Within B3LYP, C15 GdRh₂ is found to have a V/N of 18.4 Å³ per atom.
Within r2SCAN, corundum-type dititanium trioxide is found to have a spin magnetic moment of Ti of 0.00 μB.
Within LDA, chalcopyrite copper aluminum selenide is found to have an enthalpy of formation of -0.62 eV/atom.
Experimentally, Fe3Si (Fm-3m) has a C44 of 135 GPa (single crystal, 293 K, ultrasonic). Fe3Si (Fm-3m) was studied in vdW-DF2, where its stiffness matrix element C33 equals 241 GPa, its stiffness matrix element C44 equals 114 GPa and its stiffness matrix element C66 equals 114 GPa.
When Ag8GeS6 (Pna21) is measured, the formation enthalpy is -287.9 kJ/mol (powder, 298 K, EMF with Ag4RbI5 solid electrolyte). Within r2SCANh, argyrodite (Ag₈GeS₆) is found to have an enthalpy of formation of -0.26 eV/atom.
Within MACE-MPA-0 (a learned potential that was trained on PBE), at its own relaxed structure and not DFT's, HoB2 (P6/mmm) is found to have an enthalpy of formation of -0.61 eV/atom.
In experiments on RuGa (Pm-3m), the volume is 13.64 Å³/atom (diffraction). B2 RuGa (Pm-3m) was studied in LAK, where its V/N equals 14.0 Å³ per atom.
Within B3LYP, alpha-Mg3Bi2 (P-3m1) is found to have a V/N of 28.9 Å³ per atom.